[r²SCAN+U] cubic perovskite SrVO₃: K0 = 194 GPa
[DFT-r2SCAN] Na₄GaAl₂Si₃O₁₂Br (Cc): K0 = 60 GPa
[DFT-r2SCAN] LaPdSn3 (I4mm): K0 = 74 GPa
[r²SCAN+rVV10] WTeSe (P-3m1): K0 = 43 GPa
[DFT-r2SCAN] ThW₂O₈ (C2/c): K0 = 83 GPa
[DFT-PBEsol] Sc₃Zn₂Al (Cmmm): K0 = 83 GPa
[DFT-r2SCAN] Ba₂Tl₃Sn (Cm): K0 = 30 GPa
[DFT-PBEsol] Ca2Co4Ge3P (P4mm): K0 = 106 GPa
[DFT-r2SCAN] Ca₂ZnSi (P2₁/m): K0 = 45 GPa
[DFT-r2SCAN] NaH₂AsO₄·H₂O (P2₁2₁2₁): K0 = 32 GPa
[DFT-r2SCAN] HfTaAlC (P-6m2): K0 = 177 GPa
[DFT-r2SCAN] MnPd₄ (I4/m): K0 = 166 GPa
[r²SCAN+rVV10] Y3Au3Sb4 (I-43d): K0 = 90 GPa
[r²SCAN+U] Ba2Cu7(AsO4)6 (P-1): K0 = 83 GPa
[r²SCAN+U] Ca₅MnO₆ (C2/m): K0 = 122 GPa
[DFT-r2SCAN] Ca₃SbN (Pm-3m): K0 = 63 GPa
[r²SCAN+U] K2TiO3 (Cmcm): K0 = 61 GPa
[DFT-r2SCAN] Sc₂Pt₃Ga₅ (Cmc2₁): K0 = 134 GPa
[r²SCAN+rVV10] epsilon-InSe (P-6m2): K0 = 28 GPa; vs expt.: InSe (3-layer polytype, R3m): bulk modulus = 35 GPa (ultrasonic measurement)
[DFT-r2SCAN] HoNi3Be2 (P6/mmm): K0 = 149 GPa
[r²SCAN+rVV10] Mg₂ZnSeS₂ (Cmc2₁): K0 = 63 GPa
[DFT-r2SCAN] WRe₂B (Cmcm): K0 = 378 GPa
[r²SCAN+rVV10] TeSe2 (C2): K0 = 22 GPa
[DFT-r2SCAN] MoRu₂ (Cmcm): K0 = 310 GPa